Simulation summary

According to rVV10, the aluminum gallium tin selenide AlGa3Sn4Se4 [Pm] has a cell volume per atom of 29.7 A^3/atom.
At the DFT-LDA level, TiMoS2Se2 [P3m1] shows a cell volume per atom of 18.6 A^3/atom.
According to HSE06 hybrid DFT, the magnesium vanadium oxide MgVO3 [R-3] (treated as non-magnetic) has a cell volume per atom of 9.8 A^3/atom. In experiments on MgVO3 (Cmmm), the volume is 13.88 Å³/atom (diffraction).
According to MACE-MPA-0 (machine-learned potential), CoNiAl6 [P-6m2] has a cell volume per atom of 14.0 A^3/atom.
According to PET-OMat-S+D3(BJ) (machine-learned potential), the indium nitride InN has a cell volume per atom of 15.8 A^3/atom. Measurements on it find a volume of 15.39 Å³/atom (diffraction).
According to EAM (force field), the Co-Cu-Al compound CoCu3Al6 [P3m1] ([1-100] axis strained uniaxially by -0.5%) has a cell volume per atom of 15.8 A^3/atom.
According to MACE-MPA-0 (machine-learned potential), Ge3SeTe2 [Pmmn] ((100) plane strained biaxially by -1%) has a cell volume per atom of 25.6 A^3/atom.
According to HSE06 hybrid DFT, cubic antiperovskite Ca3GeO [Pm-3m] (at 2 GPa) has a cell volume per atom of 20.4 A^3/atom. Measurements on Ca3GeO (Pm-3m) at ambient pressure find a volume of 21.14 Å³/atom (diffraction).